Simulation summary

compound  symmetry  case  method  remark  result  measured
Ni₃Pt  Pm-3m, #221  in the Ni₃Fe lattice  PET-OMat-S (machine-learned potential)  -  bulk modulus 315 GPa  -
PbO  -  sheet, +0.5% uniaxial strain along a shortest lattice vector  GGA-PBE  -  computed smallest direct gap 2.505 eV  -
Rb2V2CrO7  P-421m  -  r²SCAN  -  largest spin moment on one atom 3.550 μB  -
titanium diselenide  P4₂/nmc, #137  at 2 GPa  LDA  doubtful  density of states within about 0.2 eV of the Fermi level 0.284 states/eV per atom  -
GeSi₄  R3m, #160  -  GFN1-xTB (tight binding)  -  volume 22.4 Å³/atom  -
cubic cadmium fluoride  -  in the CaF₂ lattice  revPBE  -  hole mass (harmonic mean over directions) 2.779 m_e  -
Cr3Re2B  P4132  -  GGA-PBE  -  lattice constant a 6.613 Å  -
bismuth ferrite  R3m, #160  -  PET-OMat-S (machine-learned potential)  -  volume 13.5 Å³/atom  BiFeO3 (R3c): volume = 12.48 Å³/atom (diffraction)